Computed values

Zn2MgSeTe2 in P3m1, uniaxially strained by +1.2% along [0001] by DFT-PBEsol → V/N 27.8 Å^3/atom
ZnNiV2Ti2 in I-4m2 by BEEF-vdW → V/N 14.4 Å^3/atom
HfSrO3 in Imma by PET-OMat-S (machine-learned potential) → V/N 13.9 Å^3/atom
GaIn2Sb3 in I-4m2 by DFT (LDA) → V/N 31.7 Å^3/atom
Rh3Co3Nb2 in Fmmm by DFT-r2SCAN → V/N 13.2 Å^3/atom
Sb4O2S2TeSe in Cm, uniaxially strained by +2% along [010] by r2SCAN+D3(BJ) → V/N 24.2 Å^3/atom
GaPt6Mg in P4/mmm by DFT (LDA) → V/N 14.6 Å^3/atom
AgSrP in P-6m2 by SevenNet-0 (machine-learned potential) → V/N 24.0 Å^3/atom; vs expt.: AgSrP (P63/mmc): volume 23.09 Å³/atom (diffraction)
Mg2YSi2 in P4/mmm, +0.8% biaxial strain in the (001) plane by DFT-HSE06 → V/N 20.4 Å^3/atom
Ta2CoRu5 in I4/mmm, at 1.5 GPa by r2SCAN+SOC → V/N 14.0 Å^3/atom
Nb2W5 in R-3m by r2SCAN+SOC → V/N 16.4 Å^3/atom
CsTlO2 in R3m by DFT-r2SCAN → V/N 18.5 Å^3/atom
CuPt2W in P4/mmm by EAM (force field) → V/N 14.7 Å^3/atom
CrB in Pnma by DFT-r2SCAN → V/N 8.2 Å^3/atom; vs expt.: CrB (Cmcm): volume 8.55 Å³/atom (diffraction)
ZrNbCGe in P-6m2 by DFT-HSE06 → V/N 15.1 Å^3/atom
SnMgPAs in I212121 by PET-OMAD-S (machine-learned potential) → V/N 26.1 Å^3/atom
cubic FeVSb, at a pressure of 2.5 GPa by MACE-MPA-0 (machine-learned potential) → V/N 16.0 Å^3/atom
ZnCa in Pm-3m by PET-OMat-S (machine-learned potential) → V/N 25.1 Å^3/atom
Ti2SnSe6 in C2/m by rVV10 → V/N 24.9 Å^3/atom
CrMoV2 in F-43m, -1.5% isotropic strain within the (001) plane by DFT-r2SCAN → V/N 13.0 Å^3/atom
ZnHg2Be2S5 in I-4m2 by DFT (LDA) → V/N 18.7 Å^3/atom
ZrIrAuZn in I-4m2 by vdW-DF-cx → V/N 16.1 Å^3/atom
HgCdSTe in Pmm2, +1.6% isotropic strain within the (001) plane by WC → V/N 30.2 Å^3/atom
K2GeBr4 in C2/m, -0.5% isotropic strain within the (001) plane by DFT-PBEsol → V/N 30.8 Å^3/atom
Al4Ga3InLa2 in Amm2, uniaxially strained by +1.6% along [001] by HSE12s → V/N 21.5 Å^3/atom
Pt3Fe2Mn in P2/m by PET-OMat-S (machine-learned potential) (remark: not the ground state) → V/N 14.3 Å^3/atom
Sn2Ge9Si in P3m1 by DFT-HSE06 → V/N 24.6 Å^3/atom
Al6Cu2RhPt3 in I4mm, +2% isotropic strain within the (001) plane by PET-OMat-S (machine-learned potential) → V/N 14.3 Å^3/atom
Pb2Cd2PSb3 in C2 by HISS → V/N 33.1 Å^3/atom
Ga3In3As2Sb4 in P3m1 by optB86b-vdW → V/N 30.3 Å^3/atom
In2Se2BrI in Cm by DFT (LDA) (remark: doubtful: it relaxed to a cell whose proportions differ from the given one's by over 8%) → V/N 30.9 Å^3/atom
Rb2GeCl5Br in I4mm by DFT-r2SCAN → V/N 28.6 Å^3/atom